Simulation summary

DFT (LDA) run on monoclinic AsCoS3 [C2/m] (remark: without LO-TO splitting) finished: highest optical phonon frequency at Γ = 385 cm^-1
PET-OMat-S (machine-learned potential) run on cubic CrNiSn [F-43m] (remark: not the ground state; without LO-TO splitting) finished: highest optical phonon frequency at Γ = 216 cm^-1
PET-OMAD-S (machine-learned potential) run on tetragonal Nb3Pt4 [I4/mmm] (remark: without LO-TO splitting) finished: highest optical phonon frequency at Γ = 228 cm^-1
PET-OMat-S (machine-learned potential) run on tetragonal Cd4PbSe2Te3 [I-4m2] (remark: without LO-TO splitting) finished: highest optical phonon frequency at Γ = 165 cm^-1
PET-OMAD-S (machine-learned potential) run on Mg5SnSe4Te2 [Pmm2] (remark: without LO-TO splitting) finished: highest optical phonon frequency at Γ = 257 cm^-1
PET-OMat-S (machine-learned potential) run on hexagonal AlCo6Rh [P-6m2] (remark: without LO-TO splitting) finished: highest optical phonon frequency at Γ = 331 cm^-1
DFT-PBEsol run on hexagonal CdGaLa [P63/mmc] (remark: without LO-TO splitting) finished: highest optical phonon frequency at Γ = 179 cm^-1
MACE-MPA-0 (machine-learned potential) run on trigonal AuBTi [P-3m1] (remark: without LO-TO splitting) finished: highest optical phonon frequency at Γ = 762 cm^-1
MACE-MPA-0 (machine-learned potential) run on monoclinic Mn2Ta5 [C2/m] (remark: without LO-TO splitting) finished: highest optical phonon frequency at Γ = 227 cm^-1
DFT-PBEsol run on orthorhombic BiO4Sb [Cmc21] (remark: without LO-TO splitting) finished: highest optical phonon frequency at Γ = 783 cm^-1; vs observed: BiO4Sb (C2/c): highest zone-centre phonon 783 cm⁻¹ (powder, Raman)
MACE-MPA-0 (machine-learned potential) run on trigonal BaN2NbO8 [P-3m1] (remark: without LO-TO splitting) finished: highest optical phonon frequency at Γ = 1018 cm^-1
DFT-PBEsol run on HfCr2In [P4/mmm] (remark: not the ground state; without LO-TO splitting) finished: highest optical phonon frequency at Γ = 256 cm^-1
PET-MAD-S 1.6 (machine-learned potential) run on monoclinic Ge2Mg2NSb3 [C2] (remark: without LO-TO splitting) finished: highest optical phonon frequency at Γ = 541 cm^-1
DFT-PBEsol run on tetragonal Cu3NiV12 [I4/mmm] (remark: without LO-TO splitting) finished: highest optical phonon frequency at Γ = 342 cm^-1
PET-OMAD-S (machine-learned potential) run on tetragonal CaCuGa2Pd [I-4m2] (remark: without LO-TO splitting) finished: highest optical phonon frequency at Γ = 226 cm^-1
PET-OMat-S (machine-learned potential) run on orthorhombic CoGeRu3Si2Zr2 [Amm2] (remark: without LO-TO splitting) finished: highest optical phonon frequency at Γ = 412 cm^-1
DFT-HSE06 run on Ba5Hg [C2/m] (remark: without LO-TO splitting) finished: highest optical phonon frequency at Γ = 83 cm^-1
MACE-MPA-0 (machine-learned potential) run on tetragonal CrIr2Ru [P4/mmm] (remark: without LO-TO splitting) finished: highest optical phonon frequency at Γ = 217 cm^-1
DFT-r2SCAN run on InTi4NiSe8 [F-43m] (remark: doubtful; without LO-TO splitting) finished: highest optical phonon frequency at Γ = 291 cm^-1
PET-OMat-S (machine-learned potential) run on monoclinic Ag3Ta5 [C2/m] (remark: without LO-TO splitting) finished: highest optical phonon frequency at Γ = 188 cm^-1
DFT-PBEsol run on zinc-blende GaN [F-43m], -0.8% uniaxial strain along [110] (remark: without LO-TO splitting) finished: highest optical phonon frequency at Γ = 542 cm^-1; vs observed: unstrained GaN (F-43m): highest zone-centre phonon 552 cm⁻¹
DFT-PBEsol run on Sc3Ni2Cu [P-3m1] (remark: without LO-TO splitting) finished: highest optical phonon frequency at Γ = 261 cm^-1
SevenNet-0 (machine-learned potential) run on rhombohedral AlBiBr6 [R-3] (remark: without LO-TO splitting) finished: highest optical phonon frequency at Γ = 247 cm^-1
DFT-PBEsol run on rhombohedral CaLa2O6Rh [R-3] (remark: without LO-TO splitting) finished: highest optical phonon frequency at Γ = 654 cm^-1
SevenNet-l3i5 (machine-learned potential) run on monoclinic BIn3P2Sb2 [Pm] (remark: without LO-TO splitting) finished: highest optical phonon frequency at Γ = 753 cm^-1
SevenNet-l3i5 (machine-learned potential) run on cubic Al3Co8Mg4Si [Pm-3m] (remark: without LO-TO splitting) finished: highest optical phonon frequency at Γ = 366 cm^-1
SevenNet-0 (machine-learned potential) run on In2Pb7 [P-31m] (remark: without LO-TO splitting) finished: highest optical phonon frequency at Γ = 64 cm^-1
DFT-PBEsol run on tetragonal BiCoRh2 [I4/mmm] (remark: without LO-TO splitting) finished: highest optical phonon frequency at Γ = 205 cm^-1
PET-OMat-S (machine-learned potential) run on hexagonal Co6PtRh [P-6m2] (remark: without LO-TO splitting) finished: highest optical phonon frequency at Γ = 253 cm^-1
DFT-PBEsol run on hexagonal Li2NbTe4V [P-6m2] (remark: without LO-TO splitting) finished: highest optical phonon frequency at Γ = 337 cm^-1
EAM (force field) run on Pt5Ni4Co [P4/mmm] (remark: without LO-TO splitting) finished: highest optical phonon frequency at Γ = 245 cm^-1
PET-OMat-S (machine-learned potential) run on tetragonal NRu2Zr [P4/nmm] (remark: without LO-TO splitting) finished: highest optical phonon frequency at Γ = 575 cm^-1